Simulation summary

1. titanium tantalum nitride (TiTaN2) [P63/mmc, hexagonal]: DFT (PBE) density 10.47 g/cm³, energy above competing phases 48 meV/atom, cohesive energy 7.37 eV/atom, states at Fermi level 0.64 per eV per atom
2. rubidium tungsten chloride (Rb2WCl6) [I4/mmm, tetragonal]: HSEsol energy of formation -1.54 eV per atom [experimental value: Rb2WCl6 (Fm-3m): formation enthalpy = -1429 kJ/mol (single crystal, 298 K)]
3. tantalum oxide (Ta2O5) [C2/m, monoclinic]: r2SCAN meta-GGA energy of formation -3.08 eV per atom [experimental value: Ta2O5 (β, orthorhombic): formation enthalpy = -2047.3 kJ/mol]
4. titanium sulfide (TiS2) [Pnnm, orthorhombic]: DFT (PBE) density 3.23 g/cm³, cohesive energy 4.99 eV/atom, states at Fermi level 0.05 per eV per atom [experimental value: TiS2 (C6, P-3m1): density = 3.27 g/cm³; TiS2 (CdI2 type, P-3m1): cohesive energy = 326.2 kcal/mol, or 4.715 eV per atom]
5. thallium bismuth mercury sulfide (TlBiHg2S4) [P2/c, monoclinic]: HSE06 hybrid DFT calculated band gap 1.77 eV
6. InOF [Fddd, orthorhombic]: HSE06 hybrid DFT energy of formation -2.10 eV per atom
7. PbMgF6 [R-3]: DFT (PBE) net moment 0.00 μB per atom
8. TaV6Ir intermetallic [Pm-3, cubic]: r2SCAN meta-GGA shear modulus 77 GPa, Young's modulus 207 GPa
9. platinum telluride (Pt2Te3) [P21/m, monoclinic]: optB86b-vdW density 10.80 g/cm³, energy above competing phases 53 meV/atom, states at Fermi level 0.47 per eV per atom
10. MgNi2Ga intermetallic [Fm-3m, cubic]: DFT (PBE) shear modulus 38 GPa, Young's modulus 104 GPa
11. rubidium lithium tungsten oxide (RbLiWO4) [Cc, monoclinic]: r2SCAN meta-GGA density 4.25 g/cm³, energy above competing phases -10 meV/atom, cohesive energy 5.50 eV/atom
12. copper magnesium sulfide (Cu2MgS2) [P-3m1, trigonal]: HSEsol net moment 0.00 μB per atom
13. potassium nickel vanadium fluoride (K2NiVF6) [P4/mmm, tetragonal]: r2SCAN+U+rVV10 energy of formation -2.88 eV per atom
14. TaPtZn intermetallic [P63/mmc, hexagonal]: DFT (PBE) density 15.64 g/cm³, energy above competing phases 18 meV/atom, cohesive energy 5.39 eV/atom, states at Fermi level 0.42 per eV per atom
15. Ba3H4Cl [R3, rhombohedral]: r2SCAN+rVV10 calculated band gap 0.00 eV
16. sodium hydride (NaH) [P63/mmc, hexagonal]: r2SCAN meta-GGA volume 16.3 Å³ per atom [experimental value: NaH (Fm-3m): volume = 14.53 Å³/atom (diffraction)]
17. Cu2LuBS4 [I-42m, tetragonal]: HSE06 hybrid DFT calculated band gap 0.89 eV
18. Sr2GaSbO6 [P21/m]: r2SCAN meta-GGA volume 12.3 Å³ per atom
19. yttrium iron tin oxide (Y2FeSnO7) [Imma, orthorhombic]: r2SCAN+U net moment 0.36 μB per atom
20. Ti2Co4CdSn intermetallic [R-3m, rhombohedral]: r2SCAN meta-GGA net moment 0.00 μB per atom
21. sodium copper sulfide (NaCuS) [Pnma, orthorhombic]: HSE06 hybrid DFT calculated band gap 1.61 eV
22. Sc2Ni2Sb [P4/mbm]: r2SCAN meta-GGA bulk modulus 111 GPa
23. EuSO4 [I-42m, tetragonal]: r2SCAN meta-GGA density 4.83 g/cm³, cohesive energy 5.09 eV/atom [experimental value: EuSO4 (BaSO4 type, Pnma): density = 5.38 g/cm³ (X-ray diffraction)]
24. Zr3Si6C6N4 [P-3m1, trigonal]: DFT (PBE) net moment 0.00 μB per atom